Computed values

r2SCAN+rVV10 run on Rb3H3O (Cmc21, No. 36) finished: average volume per atom = 20.6 Å^3/atom
optB86b-vdW run on double perovskite AgTlCs2Br6 finished: average volume per atom = 34.2 Å^3/atom
r2SCAN+rVV10 run on Sn2Sb2Te5 (R-3m, No. 166) finished: average volume per atom = 32.7 Å^3/atom
HSE06 run on cubic perovskite HfPbO3 finished: average volume per atom = 14.1 Å^3/atom; vs expt.: HfPbO3 (Pbam): volume 14.10 Å³/atom (100 K, diffraction)
r2SCAN+rVV10 run on U5K8Cs2O20 (C2/m, No. 12), non-spin-polarized finished: average volume per atom = 18.0 Å^3/atom
HSE06 run on RaPb2F6 (Immm), no spin finished: average volume per atom = 18.9 Å^3/atom
r2SCAN run on PdNb2 (P-3m1, No. 164) finished: average volume per atom = 17.0 Å^3/atom
r2SCAN+rVV10 run on NaHCl2 (R-3m, No. 166) finished: average volume per atom = 22.1 Å^3/atom
PBEsol run on PbAs (Fm-3m, No. 225) finished: average volume per atom = 25.6 Å^3/atom
r2SCAN+rVV10 run on Sn2Cs2O3 (R3m, No. 160) finished: average volume per atom = 26.6 Å^3/atom; vs expt.: Sn2Cs2O3 (Pnma): volume 26.63 Å³/atom (diffraction)
r2SCAN run on Cs2PoF6 (P-3m1, No. 164) finished: average volume per atom = 20.7 Å^3/atom
r2SCAN run on Al2ZnTa (I4/mmm, No. 139) finished: average volume per atom = 15.6 Å^3/atom
r2SCAN run on ZrLiCsS3 (Cmcm, No. 63) finished: average volume per atom = 24.7 Å^3/atom
r2SCAN run on BaMgSbH (P4/nmm) finished: average volume per atom = 25.9 Å^3/atom
vdW-DF-cx run on 1T-PdTe2 finished: average volume per atom = 24.1 Å^3/atom; vs expt.: volume 23.90 Å³/atom (113 K, diffraction)
r2SCAN run on Ir2MgGe (Fm-3m, No. 225) finished: average volume per atom = 14.1 Å^3/atom